DFT (r2SCAN) gives Ni4Cu3Al7 in Amm2 an a of 2.907 Å, a lattice parameter b of 4.092 Å and a unit cell dimension c of 28.69 Å. hybrid DFT (HSE06) predicts that Re_Mn in Sc2Mn2O7 in Fd-3m (1 out of 8) has an a of 9.620 Å, a mean distance between the dopant and its 6 nearest neighbours of 1.970 Å and a change in cell volume per atom of 2.168 %. DFT (r2SCAN) predicts that BaIr2Ga5 in C2/m has an a of 11.64 Å, a lattice parameter b of 7.164 Å, a unit cell dimension c of 4.217 Å, a calculated density of 8.814 g/cm3, an average nearest-neighbor distance of 2.574 Å and an avg. distance from Ir to its 7 NNs of 2.518 Å. DFT (r2SCAN) gives Ba_K in KHgC2N2I in Cmcm (1 out of 6) (remark: doubtful) an a of 4.361 Å, a lattice parameter b of 16.05 Å and a unit cell dimension c of 9.984 Å. DFT (r2SCAN) gives V substituting for Mo in TaWMo2Co12 in P-6m2 (1 in 6) (remark: doubtful) an a of 5.069 Å, a unit cell dimension c of 8.166 Å, a mean distance between the dopant and its 12 nearest neighbours of 2.521 Å and a change in cell volume per atom of -0.371 %. hybrid DFT (HSE06) predicts that MgAs2O6 in P-31m has an a of 4.765 Å, a unit cell dimension c of 4.551 Å, a calculated density of 5.014 g/cm3, an average nearest-neighbor distance of 1.860 Å and a minimum atomic pair distance r_min of 1.824 Å. DFT-PBEsol gives Ca2Al2O5 in Ima2 an a of 14.33 Å, a lattice parameter b of 5.402 Å and a unit cell dimension c of 5.223 Å. As measured, it has a = 14.469 Å (powder, Rietveld refinement, on the paper's own axes). DFT (r2SCAN) predicts that Nb3Si2 in P4/mbm has an a of 6.724 Å and a unit cell dimension c of 3.506 Å. DFT-PBEsol gives Se_S (site 2 of 3) in ordered PbS0.5Te0.5 in P1 (1 out of 6) an a of 4.376 Å, a lattice parameter b of 7.588 Å, a unit cell dimension c of 11.57 Å, a mean distance between the dopant and its 6 nearest neighbours of 3.065 Å and a change in cell volume per atom of 0.805 %. DFT (r2SCAN) predicts that Li_Ag (4-fold site) in LaAg2Al2 in Cmme (1 out of 12) has an a of 6.290 Å, a lattice parameter b of 6.330 Å, a unit cell dimension c of 10.74 Å, a mean distance between the dopant and its 4 nearest neighbours of 2.681 Å and a change in cell volume per atom of 0.113 %. hybrid DFT (HSE06) gives C_Zn in ZnTe in P6_422 (1 out of 12) an a of 4.287 Å, a unit cell dimension c of 9.664 Å, a mean distance between the dopant and its 4 nearest neighbours of 2.484 Å and a change in cell volume per atom of -2.402 %. DFT (r2SCAN) gives B_Ga (site 1 of 2) in ordered Ga0.25Al0.75As in Cm (1 out of 4) an a of 26.05 Å, a lattice parameter b of 3.976 Å, a unit cell dimension c of 6.893 Å, a mean distance between the dopant and its 4 nearest neighbours of 2.190 Å and a change in cell volume per atom of -2.747 %. DFT (r2SCAN) predicts that KZn2BO3Br2 in R32 has an a of 4.967 Å and a unit cell dimension c of 28.36 Å. As measured, KZn2BO3Br2 (R32) has a = 4.962, c = 28.199 Å (293 K, X-ray diffraction). DFT (r2SCAN) gives As_P in Ti8C3P2N3 in P-3m1 (25% As substitution) an a of 3.098 Å, a unit cell dimension c of 21.39 Å, a mean distance between the dopant and its 6 nearest neighbours of 2.598 Å and a change in cell volume per atom of 0.738 %. DFT (r2SCAN) gives Ni_Pd in B2 PdAl (1 out of 16) an a of 3.041 Å, a mean distance between the dopant and its 8 nearest neighbours of 2.568 Å and a change in cell volume per atom of -1.001 %. DFT (r2SCAN) predicts that Pb_Ga in CaRh3Ga2 in P6/mmm (1 out of 12) has an a of 5.635 Å, a unit cell dimension c of 3.802 Å, a mean distance between the dopant and its 6 nearest neighbours of 2.631 Å and a change in cell volume per atom of 1.980 %.